DFT results

Within r2SCANh, rock-salt LaSb is found to have an E$_{f}$ of -1.61 eV atom⁻¹. In experiments on LaSb (Fm-3m), the formation enthalpy is -261.1 kJ/mol (300 K, direct-reaction isoperibol calorimetry).
tetragonal Mn$_{2}$Sb was studied in PBE+D3, where its spin moment per Mn atom equals 3.15 μ_B. Measurements on it find an ordered moment of 3.87 μB (single crystal, for Mn, single-crystal neutron diffraction extrapolated to 0 K).
C14 Fe$_{2}$Sc in P6$_{3}$/mmc was studied in PET-OMat (a learned potential that was trained on PBE), at its own relaxed structure and not DFT's, where its E$_{f}$ equals -0.25 eV atom⁻¹.
NaCl-type GdN was studied in r2SCAN+D3, where its E$_{f}$ equals -1.86 eV atom⁻¹. When it is measured, the formation enthalpy is -1.72 eV/atom (rock salt).
double perovskite WNiBa$_{2}$O$_{6}$ was studied in HSEsol, where its E$_{f}$ equals -2.59 eV atom⁻¹.
Sn$_{2}$ZnSr$_{2}$OS$_{6}$ in P$\bar{4}$2$_{1}$m (at the r2SCAN geometry) was studied in B3LYP, where its calculated smallest direct band-gap energy E$_{g}$,dir equals 3.43 eV. In experiments on Sn2ZnSr2OS6 (P-421m), the band gap is 3.52 eV (tetragonal).
hexagonal MnAs was studied in r2SCAN+D3, where its net spin moment equals 1.80 μB per atom. Experiment gives it a saturation moment per atom of 1.7 μB (NiAs type, 0 K).
FeLiPO$_{4}$ in Pnma was studied in HSE06+D3 (remark: D3 may have made this false), where its calculated smallest direct band-gap energy E$_{g}$,dir equals 4.18 eV.
Within vdW-DF-cx, alpha-GaAgO$_{2}$ in R$\bar{3}$m is found to have a lattice parameter a of 2.992 Å and a unit-cell parameter c of 18.613 Å. In the lab, it shows a = 2.989, c = 18.523 Å (3-layer polytype, powder XRD).
Within rev-vdW-DF2, langbeinite Tl$_{2}$Cd$_{2}$S$_{3}$O$_{12}$ is found to have a lattice parameter a of 10.394 Å. Experimentally, Tl2Cd2S3O12 (P213) has a = 10.385 Å (langbeinite).
Within r2SCAN+rVV10 with independent particles and HSE06's gap, where absorption reaches 1 per μm, orthorhombic Bi$_{2}$S$_{3}$ (using the r2SCAN-rVV10 relaxed structure) is found to have a calculated optical band gap of 2.17 eV. Experiment gives Bi2S3 (Pnma) a band gap of 1.3 eV (direct).
Within PBEsol, Mn3B4 in Immm is found to have a lattice parameter a of 2.933 Å, a b lattice parameter of 2.931 Å and a unit-cell parameter c of 12.555 Å. In experiments on it, a = 2.96, b = 3.032, c = 12.86 Å (diffraction, on the paper's own axes).